Computed values

ScAgSe2 (I4_1/amd), under uniaxial strain of +2% in the [110] direction by PBE → unit-cell edge length a 5.510 Å, cell length c 11.97 Å, mass density 5.680 g/cm3, mean nearest-neighbour (NN) spacing 2.717 Å, minimum first-shell distance around Sc 2.699 Å, longest Sc–X distance (X = first-shell neighbor) 2.771 Å [expt.: unstrained ScAgSe2 (orthorhombic, AgErSe2 type, P212121): density 5.33 g/cm³ (X-ray density)]
Mn2Cs6O7 (P2_1/c) by r²SCAN → maximum spin magnetic moment on a single atom 2.620 Bohr magnetons
NdTe (Fm-3m) by LDA → average DOS within approximately ±0.2 eV of the Fermi level 8.369 states/eV per atom, average band velocity magnitude at E_F 0.287 10⁵ m/s, DOS spin polarization near E_F 98.41 %, maximum spin magnetic moment on a single atom 3.960 Bohr magnetons [expt.: ordered moment 1.1 μB (cubic, for Nd, 4.2 K)]
GaIn3N4 (P3m1) by HSE06 → computed direct band gap 0.831 eV
ZnCdMg2Se4 (P4/mmm) by LAK (remark: doubtful) → average DOS within approximately ±0.2 eV of the Fermi level 0.043 states/eV per atom
L10 PtNi (P4/mmm), ferromagnetic by LDA → average DOS within approximately ±0.4 eV of the Fermi level 1.663 states/eV per atom, DOS spin polarization near E_F -15.90 %, maximum spin magnetic moment on a single atom 0.337 Bohr magnetons [expt.: Ni0.5Pt0.5 (alloy, Fm-3m): ordered moment 0.28 μB (for Ni, magnetic diffuse neutron scattering)]
In2NbSbO8 (Cm) by PBE0 → computed direct band gap 4.622 eV
TiFeH2 (Cmmm) by rSCAN (remark: doubtful) → average DOS within approximately ±0.2 eV of the Fermi level 0.622 states/eV per atom